Simulation summary

Calculations on monoclinic Li2GeI4 (space group C2/m) with PBEsol yield a me* of 0.27 m0. Calculations on cubic InCu4Sn (space group F-43m) (on the lattice of AgCu4Sn) with PBEsol yield an intrinsic resistivity at 300 K of 6.9 μΩ cm. Calculations on tetragonal Pd3CuSn2 (space group P4/mmm) with PBEsol yield a formation energy from the elements of -0.35 eV/atom. With PBEsol, we obtain for monoclinic K2ScSbTe3S (space group Pm) (-2.4% uniaxial strain along [001]) an average volume per atom of 30.5 Å³ per atom. With PET-OMat-S (machine-learned potential), we obtain for tetragonal BaNiZnAl2 (space group I4mm) an elastic constant C44 of 33.60 GPa, a Hill-averaged Poisson ratio of 0.314, a longitudinal sound velocity vl (polycrystalline) of 3.830 km/s, a transverse wave speed cT in a polycrystalline solid of 1.996 km/s and an elastic-constant Debye temperature TD of 240.3 K. Calculations on tetragonal ScAgCr2O8 (space group I-4m2) with mBJ yield a directionally averaged hole effective mass (harmonic mean) of 2.716 m0. With HSE06+D3(BJ), we obtain for rhombohedral ZrSHCl (space group R3m) (-2.4% uniaxial strain along [1-100]) a theoretical energy gap of 2.89 eV. With SevenNet-l3i5 (machine-learned potential), we obtain for tetragonal La3YSc4Sb4 (space group I4mm) a bulk modulus K of 62 GPa. Calculations on trigonal MgYAu2Zn2 (space group P-3m1) with PET-OMat-S (machine-learned potential) yield a bulk modulus K of 78 GPa. Calculations on HgZn4S5 (space group I-4m2) with PET-MAD-S 1.6+D3(BJ) (machine-learned potential) (remark: without LO-TO splitting) yield a highest optical phonon frequency at Γ of 324 cm-1. With HSE06, we obtain for CsCl-type RuAl (+1% biaxial strain in the (110) plane) a theoretical energy gap of 0.00 eV. As measured, unstrained RuAl (Pm-3m) has a band gap of 0 eV (metallic, no gap). Calculations on cubic TiTaMoRh (space group F-43m) with PET-OMAD-S (machine-learned potential) yield a longitudinal sound velocity vl (polycrystalline) of 5.361 km/s, a transverse wave speed cT in a polycrystalline solid of 2.849 km/s and an elastic-constant Debye temperature TD of 381.4 K. Calculations on orthorhombic MgHg3SeTe3 (space group Amm2) with PET-OMat-S (machine-learned potential) yield a modulus of rigidity (Hill average) of 12.80 GPa, a Young's modulus (Voigt–Reuss–Hill average) of 34.17 GPa, a highest Γ-point phonon frequency of the simulation cell of 247.6 cm-1, a Hill-averaged Poisson ratio of 0.335, a longitudinal sound velocity vl (polycrystalline) of 2.817 km/s and a transverse wave speed cT in a polycrystalline solid of 1.403 km/s. Calculations on monoclinic Ir4In4AlB (space group C2/m) with r2SCAN yield an average DOS within approximately ±0.2 eV of the Fermi level of 0.314 states/eV per atom. Calculations on tetragonal Rb2TeCl6 (space group I4/m) with r2SCAN+D3(BJ)-ATM yield a me* of 0.61 m0. Calculations on orthorhombic Hf3Rh6Zn2Ga (space group Immm) with PBEsol yield a frequency of the lowest Γ-point optical mode (negative values denote imaginary frequencies) of 85.48 cm-1. Calculations on gurimite (Ba3V2O8) (-1.5% biaxial strain in the (0001) plane, other dimensions held) with TM (remark: doubtful: the cell isn't fully relaxed) yield a theoretical energy gap of 3.87 eV. Measurements on unstrained Ba3V2O8 (R-3m) find a band gap of 3.8 eV (powder, diffuse reflectance). Calculations on 4H-SnS2 (space group P63mc) (-2.4% uniaxial strain along [11-20]) with HSEsol yield a theoretical energy gap of 1.89 eV. In the lab, unstrained SnS2 (4-layer polytype, P63mc) shows a band gap of 2.22 eV (optical absorption). Calculations on hexagonal Ti3Ni2Zn3 (space group P-62m) with PBEsol yield a frequency of the lowest Γ-point optical mode (negative values denote imaginary frequencies) of 117.1 cm-1. With PET-MAD-S 1.6 (machine-learned potential), we obtain for tetragonal Tl2AsF5 (space group I4mm) a formation energy from the elements of -2.09 eV/atom. With EAM (force field), we obtain for hexagonal Au5Ag (space group P-6m2) an average volume per atom of 17.0 Å³ per atom. With MACE-MPA-0 (machine-learned potential), we obtain for tetragonal CsZn4P2As (space group P4/mmm) a bulk modulus K of 31 GPa. With r2SCAN, we obtain for BaCaAuAs (space group F-43m) a ρ of 6.678 g/cm3, a ⟨dNN⟩ of 3.311 angstrom, a unit-cell edge length a of 7.646 angstrom and a ⟨d⟩ from the As site to its 8 NNs of 3.311 angstrom. With PET-OMat-S+D3(BJ) (machine-learned potential), we obtain for monoclinic Cd2Ge2P3Sb (space group C2) (remark: without LO-TO splitting) a highest optical phonon frequency at Γ of 370 cm-1. Calculations on NaAg3SiSe4 (space group P-43m) with LDA yield a directionally averaged hole effective mass (harmonic mean) of 0.610 m0. Calculations on Y6MoO12 (space group R-3) with r2SCAN+D3(BJ) (remark: doubtful) yield a me* of 6.25 m0. With r2SCAN, we obtain for CsBiSeS (space group Cm) a me* of 0.23 m0. With HSE06, we obtain for orthorhombic BaSr3Ca4Sb4 (space group Amm2) a theoretical energy gap of 0.48 eV. Calculations on monoclinic Zr2TaSe4Te2 (space group C2/m) with PBEsol yield a ρ of 6.790 g/cm3, a ⟨dNN⟩ of 2.664 angstrom, a unit-cell edge length a of 14.24 angstrom, a cell parameter along the b axis of 3.655 angstrom, a cell length c of 9.378 angstrom and a β (conventional cell) of 110.6 deg. With PBEsol, we obtain for trigonal In2B6N5P3 (space group P3m1) an average volume per atom of 10.3 Å³ per atom. With PBEsol, we obtain for rhombohedral ZnSnO3 (space group R32) a me* of 0.19 m0. Calculations on orthorhombic PbGeSi6 (space group Amm2) with PBEsol yield a bulk modulus K of 76 GPa.